Simulation summary

Crystal; Symmetry; System; measured; Method; Cell volume per atom [Å^3/atom]
Sc2ZrGaC; P4/mmm; -; -; PET-OMat-S (machine-learned potential); 18
rhombohedral MnHfBr6; R-3, No. 148; -; -; hybrid DFT (HSE06); 30
cubic VFeCoGa; F-43m, No. 216; ε_biax = +1.6% in the (001) plane; -; DFT (PBEsol); 11
Ba3Sc4O9; R-3; -; -; hybrid DFT (HSE06); 14
rutile-type ruthenium(IV) oxide; -; ε_biax = +3% in the (110) plane; unstrained RuO2 (P42/mnm): volume = 10.46 Å³/atom (diffraction); DFT (LDA); 11
trigonal SrLaAu2P2; P-3m1, No. 164; -; -; hybrid DFT (HSE06); 23
rhombohedral Cd2Hg2STe3; R3m, No. 160; -; -; Stillinger-Weber (force field); 31
cubic Sc4FeRu3; Im-3m, No. 229; -; -; DFT (PBEsol); 16
Mg2Pb3S5; R-3m; -; -; PET-OMat-S (machine-learned potential); 23
tetragonal V2In; I4/mmm, No. 139; -; -; DFT (PBEsol); 16
K2NiF4-type Ba2RuO4; -; -; -; hybrid DFT (HSE06); 15
tetragonal YCu2Si2; I4/mmm, No. 139; -; -; PET-OMat-S (machine-learned potential); 16
orthorhombic CsPbBr3; Pnma; -1.6% uniaxial strain along [010]; unstrained CsPbBr3 (Pnma): volume = 39.83 Å³/atom (diffraction); DFT (PBEsol); 37
hexagonal BaSb; P-6m2, No. 187; -; -; DFT (LDA); 40
SnO; Fm-3m; -; SnO (P4/nmm): volume = 18.13 Å³/atom (296 K, diffraction); MACE-MPA-0 (machine-learned potential); 17
zinc-blende aluminum phosphide; F-43m, No. 216; ε_biax = -0.5% in the (110) plane; -; OFR2; 20